First-principles data

At the rev-vdW-DF2 level, rhombohedral Na3Li(SO4)2·6H2O (space group R3c) shows a heat of formation of -1.42 eV atom⁻¹.

According to r2SCAN+D4, orthorhombic potassium vanadium oxide KV4O10 (space group Cmcm) (remark: in its own antiferromagnetic order) has a net spin moment of 0.00 μB/atom.

When CsPb2Br5 (I4/mcm) is measured, the optical gap is 3.8 eV (powder, diffuse reflectance onset). According to HSE06, tetragonal CsPb2Br5 (space group I4/mcm) has a calculated bandgap energy of 3.92 eV.

Measurements on CaV2O6 (C2/m) find a formation enthalpy of -2335.5 kJ/mol (298 K). At the BEEF-vdW level, monoclinic calcium metavanadate (CaV2O6) (space group C2/m) shows a heat of formation of -2.65 eV atom⁻¹.

At the r2SCAN level, sillenite Bi12GeO20 shows a heat of formation of -1.36 eV atom⁻¹.

According to PBEsol, Y2Mo4O15 (space group P21/c) has a heat of formation of -2.47 eV atom⁻¹.

In the lab, CsIO3 (R3m) shows a band gap of 4.2 eV (powder). According to HISS, rhombohedral caesium iodate (CsIO3) (space group R3m) (on the r2SCAN structure) has a calculated bandgap energy of 4.86 eV.

As measured, AlAs (F-43m) has a C44 of 59.4 GPa (cubic, 298 K). According to OFR2, zinc blende aluminium arsenide (space group F-43m) has an elastic modulus C33 of 114 GPa, an elastic modulus C44 of 54.7 GPa and an elastic modulus C66 of 54.7 GPa.

Experiment gives InP (F-43m) a zone-centre TO phonon of 9.11 THz (cubic). According to LAK, zinc-blende InP (space group F-43m) has a long-wavelength transverse optical (TO) phonon frequency of 291 cm-1.

Experiment gives WCl6 (R-3) a = 6.088, c = 16.68 Å (α). At the PBE0 level, alpha-tungsten(VI) chloride shows a unit-cell parameter a of 6.843 Å and a c of 18.284 Å.

Measurements on Na2S (Fm-3m) find a volume of 23.39 Å³/atom (diffraction). According to optB86b-vdW, cubic disodium sulfide has a mean atomic volume of 23.1 Å³ per atom.

According to HSEsol, yellow indium monochloride has a calculated smallest direct band-gap energy E_g,dir of 2.57 eV.

In the lab, Nb5Si3 (I4/mcm) shows a formation enthalpy of -516 kJ/mol (give or take 0.025, at 298 K). At the r2SCAN+rVV10 level, tetragonal pentaniobium trisilicide (Nb5Si3) (space group I4/mcm) shows a heat of formation of -0.75 eV atom⁻¹.

Measurements on Cr3B4 (Immm) find a formation enthalpy of -281.2 kJ/mol (orthorhombic, 298 K). At the HSE06 level, orthorhombic chromium boride Cr3B4 (space group Immm) shows a heat of formation of -0.21 eV atom⁻¹.

At the B3LYP level, alpha-niobium(IV) oxide (space group I4_1/a) (remark: of the electrons alone, at long wavelengths) shows a refraction index of 2.62 and a birefringence of 0.286.

Experiment gives Tm2S3 (cubic) a band gap of 2.43 eV. According to PBE0, bixbyite-type dithulium trisulfide (on the r2SCAN structure) (remark: 4f levels left out) has a calculated bandgap energy of 3.89 eV.

According to PET-OMATPES (a learned potential that was trained on r2SCAN), at its own relaxed structure and not DFT's, L21 SnMnPd2 has a heat of formation of -0.57 eV atom⁻¹.

Experiment gives KIO3 (P1) an optical gap of 4.02 eV (single crystal, 298 K, optical absorption edge). At the HSEsol level, rhombohedral potassium iodate (space group R3m) shows a calculated smallest direct band-gap energy E_g,dir of 3.66 eV.

At the HSE06 level, Bi12TiO20 (space group I23) shows a calculated smallest direct band-gap energy E_g,dir of 4.00 eV.

At the PBE+D3 level, double perovskite strontium aluminum niobate shows a heat of formation of -3.09 eV atom⁻¹.

Measurements on WSe2 (P63/mmc) find a formation enthalpy of -190 kJ/mol (at 298 K). According to B3LYP, 2H-tungsten(IV) selenide (remark: it relaxed far from the starting structure) has a heat of formation of -0.57 eV atom⁻¹.

Experimentally, TiS3 (P21/m) has a volume of 18.12 Å³/atom (293 K, diffraction). At the LAK level, TiS3 (space group P21/m) shows a mean atomic volume of 19.8 Å³ per atom.

According to HSEsol, KTP-type thallium titanyl phosphate (remark: of the electrons alone, at long wavelengths) has a refraction index of 1.99 and a birefringence of 0.0658.

Experimentally, GaFeCo2 (Fm-3m) has a saturation moment per atom of 1.292 μB. At the PBE0 level, Heusler GaFeCo2 shows a net spin moment of 1.39 μB/atom.

Experimentally, CdCr2Se4 (Fd-3m) has a volume of 22.12 Å³/atom (diffraction). According to BLYP, spinel cadmium selenochromite (space group Fd-3m) has a mean atomic volume of 24.2 Å³ per atom.

In experiments on SnS2 (P-3m1), the highest zone-centre phonon is 339 cm⁻¹ (single crystal, room-temperature far-infrared reflectivity). At the r2SCAN+D3 level, 2H-stannic sulfide (remark: without LO-TO splitting) shows a highest phonon wavenumber at q = 0 (without LO–TO splitting) of 345 cm-1.

In the lab, SrAuSi3 (I4mm) shows a = 4.409, c = 9.947 Å. According to r2SCAN, tetragonal strontium gold silicide SrAuSi3 (space group I4mm) has a unit-cell parameter a of 4.429 Å and a c of 9.888 Å.

Measurements on Li2In2GeSe6 (Cc) find a volume of 25.68 Å³/atom (296 K, diffraction). According to LDA, Li2In2GeSe6 (space group Cc) has a mean atomic volume of 24.3 Å³ per atom.

Experimentally, Sm (R-3m) has an ordered moment of 0.1 μB (rhombohedral, for Sm). According to HSE06+D3, alpha-samarium metal (space group R-3m) (remark: 4f moments left out) has a Sm spin magnetic moment m_s of 0.19 μ_B.

When Mg2GeSe4 (Pnma) is measured, the band gap is 2.02 eV (orthorhombic, single crystal). At the PBE level, olivine-type Mg2GeSe4 shows a calculated bandgap energy of 1.40 eV.

According to BLYP, karelianite (vanadium trioxide) (remark: in its own antiferromagnetic order) has a net spin moment of 0.00 μB/atom.

According to HSE06, triclinic LiAlPO5H (space group P-1) has a calculated smallest direct band-gap energy E_g,dir of 7.97 eV.